Within GGA-PBEsol, L10 NiFe (input structure: Cmmm, No. 65) is found to have a density of states within about 0.2 eV of the Fermi level of 0.620 states/eV per atom, a spin polarisation near the Fermi level of -34.70 %, a largest spin moment on one atom of 2.554 μB and an energy relative to the P4/mmm structure of 0.78 meV/atom. When Fe0.5Ni0.5 (alloy, Fm-3m) is measured, the ordered moment is 2.54 μB (single crystal, for Fe, 300 K, disordered, neutron scattering).

Si$_5$C$_3$Ge$_2$ in R3m (10 GPa) was studied in GGA-PBE (remark: doubtful: the k-mesh, or the interpolation on it, may be too coarse), where its density of states within about 0.2 eV of the Fermi level equals 0.195 states/eV per atom.

Within GGA-PBEsol, B2 TiPt in Pm-3m is found to have a density of states within about 0.2 eV of the Fermi level of 1.405 states/eV per atom and a mean Fermi velocity of 3.952 10⁵ m/s.

Within r²SCAN, AgCuIn in P3m1 is found to have a density of states within about 0.2 eV of the Fermi level of 0.262 states/eV per atom.

Mn2AlB2 MAB phase in Cmmm was studied in AM05, where its density of states within about 0.2 eV of the Fermi level equals 0.569 states/eV per atom, its spin polarisation near the Fermi level equals 18.57 % and its largest spin moment on one atom equals 0.353 μB. Measurements on it find an ordered moment of 0.71 μB (for Mn, 1.6 K, neutron powder diffraction).

Within rSCAN, BaAu$_5$ in P6/mmm (+4.5% axial strain along [1-100] at fixed cross-section) (remark: doubtful: the k-mesh, or the interpolation on it, may be too coarse) is found to have a density of states within about 0.2 eV of the Fermi level of 0.445 states/eV per atom.

TaVWN$_3$ in Amm2 (3 GPa) was studied in optB86b-vdW, where its density of states within about 0.2 eV of the Fermi level equals 0.413 states/eV per atom.

Ru$_6$GeSn in R-3m was studied in WC, where its density of states within about 0.2 eV of the Fermi level equals 1.067 states/eV per atom, its spin polarisation near the Fermi level equals 1.04 % and its largest spin moment on one atom equals 0.750 μB.